Calculated properties

Calculations on Ni$_{3}$Cu$_{2}$Ga (#65) (+1% strain applied along the [001] axis) with PBEsol yield a volume of 11.1 Å³/atom. With vdW-DF, we obtain for VC (P63/mmc) (started as NiAs type) a volume of 9.8 Å³/atom. Measurements on VC (Fm-3m) find a volume of 9.14 Å³/atom (diffraction). Calculations on Ru$_{5}$Ni$_{2}$Ge$_{4}$ (#156) with MACE-MPA-0 (machine-learned potential) yield a volume of 14.1 Å³/atom. With PBEsol, we obtain for Cd$_{3}$Se$_{2}$S (#6) a volume of 27.1 Å³/atom. With BEEF-vdW, we obtain for C16H22Br6F2N2Si (P-1) a volume of 13.2 Å³/atom. Calculations on Mg$_{2}$Sn$_{5}$S$_{5}$Se$_{2}$ (#160) ((10-10) plane strained biaxially by -1.6%) with MACE-MPA-0 (machine-learned potential) yield a volume of 23.6 Å³/atom. With r²SCAN, we obtain for Cu$_{4}$AlGa$_{2}$BS$_{8}$ (#5) ((001) plane strained biaxially by -1%) a volume of 17.1 Å³/atom. Calculations on AlB2 (P6/mmm) (+1% uniaxial strain along [11-20]) with r2SCAN+rVV10 yield a volume of 8.5 Å³/atom. Calculations on LuAgS$_{2}$ (#109) (at p = 1.5 GPa) with HSE06 yield a volume of 20.9 Å³/atom. With SevenNet-0 (machine-learned potential), we obtain for Sr$_{2}$CuO$_{3}$ (#71) ((100) plane strained biaxially by +1.5%) a volume of 15.2 Å³/atom. Experiment gives unstrained Sr2CuO3 (Immm) a volume of 14.54 Å³/atom (diffraction). With MACE-MPA-0 (machine-learned potential), we obtain for Y$_{4}$SnPTe$_{2}$ (#74) (C2/m site ordering, fraction of unlike pairs = 46%) a volume of 28.0 Å³/atom. Calculations on TaNb$_{2}$C (#65) with PET-OMat-S (machine-learned potential) yield a volume of 15.5 Å³/atom. Calculations on Ti$_{6}$Fe$_{5}$Al (#71) (at p = 8 GPa) with PBEsol yield a volume of 12.4 Å³/atom. With SevenNet-0 (machine-learned potential), we obtain for MgSnF$_{6}$ (#163) a volume of 13.7 Å³/atom. With rev-vdW-DF2, we obtain for Zr$_{3}$S$_{2}$Te$_{2}$Se$_{2}$ (#1) (P1 site ordering, fraction of unlike pairs = 53%) a volume of 26.5 Å³/atom. With PBEsol, we obtain for Ag2In2SnSb (R3m) a volume of 24.4 Å³/atom. Calculations on B1 ZnO (-1% strain applied along the [111] axis) with r²SCAN yield a volume of 9.7 Å³/atom. Measurements on unstrained ZnO (P63mc) find a volume of 11.90 Å³/atom (298 K, diffraction). With SOGGA, we obtain for La$_{2}$ScAlO$_{6}$ (#187) a volume of 17.3 Å³/atom. Calculations on Ti$_{4}$CrFe$_{3}$ (#123) with PBEsol yield a volume of 12.7 Å³/atom. Calculations on MnFe$_{2}$Al$_{3}$ (#65) (at p = 2 GPa) with PBEsol yield a volume of 11.7 Å³/atom. With SOGGA, we obtain for TaCr$_{2}$Co$_{5}$ (#65) a volume of 11.1 Å³/atom. Calculations on InAlN$_{2}$ (#26) with TPSS yield a volume of 13.0 Å³/atom. Calculations on Nb5WC3N3 (P3m1) (-2.25% biaxial strain in the (10-10) plane) with PBEsol yield a volume of 10.5 Å³/atom. Calculations on TiNi2Al (Fm-3m) (-1.6% biaxial strain in the (001) plane) with LAK yield a volume of 12.8 Å³/atom. With HSE06, we obtain for Pb$_{4}$HgSe$_{5}$ (#166) a volume of 28.0 Å³/atom. With PET-MAD-S 1.6 (machine-learned potential), we obtain for sulvanite Cu3NbS4 (P-43m) a volume of 20.8 Å³/atom. When it is measured, the volume is 20.80 Å³/atom (294 K, diffraction). With PBEsol, we obtain for LiNbO3-type ZnGeO$_{3}$ ((11-20) plane strained biaxially by -1.6%) a volume of 9.4 Å³/atom. With r²SCAN, we obtain for Sc$_{3}$Cd$_{2}$In (#123) ((100) plane strained biaxially by -1.2%) a volume of 21.9 Å³/atom. With PBEsol, we obtain for NdMgPO (#166) ((11-20) plane strained biaxially by +1.6%) a volume of 18.6 Å³/atom. With MEAM (force field), we obtain for CoPt3 (Pm-3m) (+2% biaxial strain in the (110) plane) a volume of 14.6 Å³/atom. As measured, unstrained CoPt3 (Pm-3m) has a volume of 14.06 Å³/atom (diffraction). With rVV10, we obtain for C20H10N4O2 (P-1) (at 3 GPa) a volume of 8.8 Å³/atom. Experiment gives C20H10N4O2 (P-1) at ambient pressure a volume of 10.30 Å³/atom (296 K, diffraction). With r²SCAN, we obtain for LaNiBi (#194) a volume of 25.0 Å³/atom.